Within r2SCAN, CdMgTe2 [P4/mmm, no. 123] (remark: without LO-TO splitting) is found to have a highest-frequency Γ mode without LO–TO splitting of 141 cm-1.
Au3NbSe3Te [R3m, no. 160] was studied in PBEsol, where its calculated E_gap equals 0.57 eV.
MgZn2O3 [I-4m2, no. 119] (under an applied pressure of 4 GPa) was studied in DD-RSH-CAM, where its calculated E_gap equals 4.81 eV. Experiment gives MgZn2O3 (alloy, P63mc) a band gap of 3.99 eV (film, optical transmission).
Within MACE-MPA-0 (machine-learned potential), Sr2Ir2ZnCd3 [Pm] is found to have a Voigt–Reuss–Hill shear modulus of 20.46 GPa, a Young's modulus E in the Hill approximation of 53.96 GPa, a maximum phonon frequency at Γ (simulation cell) of 174.6 cm-1, an excess enthalpy over a mechanical mixture of R3m SrIrZn2 and R3m SrIrCd2 of 1.463 meV/atom, a ν_H of 0.319 and an isotropic aggregate V_P of 3.116 km/s.
Cd2MgZn3S6 [P1, no. 1] was studied in r2SCAN, where its cell length a equals 6.844 Å, its lattice constant b equals 6.850 Å, its c-axis length equals 6.856 Å, its density equals 4.035 g/cm³ and its mean nearest-neighbour distance equals 2.376 Å.
Within PBEsol, Cs2AuBr [R-3m, no. 166] is found to have a B_0 of 11 GPa.
Within HSE06+D3(BJ), BiSbSTeSe [Cm] is found to have a calculated E_gap of 0.30 eV.
Within MACE-MPA-0 (machine-learned potential), HfSi2C3 [P3m1] is found to have a cell volume per atom of 12.4 Å3/atom.
Within SG4, Ta2MoLi [P4/mmm, no. 123] is found to have a density of states within about 0.2 eV of the Fermi energy of 0.807 states/eV per atom and a mean Fermi velocity ⟨v_F⟩ of 3.682 10⁵ m/s.
Within r2SCAN, zirconium diselenide [P21/m, no. 11] is found to have a Debye temperature (elastic) of 270.5 K.
Within PBEsol, zinc-blende mercury selenide is found to have an average lattice thermal conductivity at 300 K of 1.492 W m-1 K-1 and a κ_l,avg (300 K, no isotope scattering) of 1.496 W m-1 K-1. Experiment gives it a thermal conductivity of 0.01 W/(cm K) (300 K, lattice part).
SrPdAg4 [P-6m2, no. 187] was studied in PBEsol, where its ΔH_f equals -0.26 eV per atom.
Within rVV10, N2Se3O2 [C2/c, no. 15] is found to have a B_0 of 21 GPa.
TiTa2W3 [P4/mmm] was studied in PET-OMAD-S (machine-learned potential), where its elastic stiffness c44 equals 43.74 GPa, its ν_H equals 0.401, its isotropic aggregate V_P equals 4.077 km/s, its v_t (polycrystal) equals 1.655 km/s and its Debye temperature (elastic) equals 220.4 K.
MgVI4 [R-3m, no. 166] was studied in rVV10 (remark: without LO-TO splitting), where its highest-frequency Γ mode without LO–TO splitting equals 268 cm-1.
In2AlGaP3As [Cm, no. 8] (-1% isotropic strain within the (010) plane) was studied in r2SCAN, where its lowest optical-branch frequency at the BZ center (negative for an imaginary mode) equals 66.37 cm-1, its average high-frequency dielectric constant equals 9.301 and its zero-frequency electronic refractive index (directional average) equals 3.050.
TiCoS2 [P-31m, no. 162] was studied in r2SCAN, where its cell volume per atom equals 15.2 Å3/atom.
B4P3Sb [Amm2, no. 38] (uniaxial strain ε = -0.75% along [100]) was studied in r2SCAN, where its strain energy per atom equals 0.821 meV/atom and its axial stress under uniaxial loading (tensile positive) equals -2.545 GPa.
Within MACE-MPA-0 (machine-learned potential), Mg5CdS2Se4 [P1] is found to have a ΔH_f of -1.19 eV per atom.
CuPtSn8 [C222, no. 21] was studied in N12, where its cell volume per atom equals 23.3 Å3/atom.
Within PBEsol, cobalt monogermanide [P6/mmm, no. 191] is found to have a density of states within about 0.2 eV of the Fermi energy of 0.449 states/eV per atom.
Ca3Ga2As4 [C2/c, no. 15] was studied in r2SCAN, where its cell volume per atom equals 24.3 Å3/atom.
PdNiSi4 [R-3m, no. 166] was studied in PBEsol, where its B_0 equals 149 GPa.
Within optB88-vdW, HfRuSn [F-43m, no. 216] is found to have a cell volume per atom of 21.2 Å3/atom.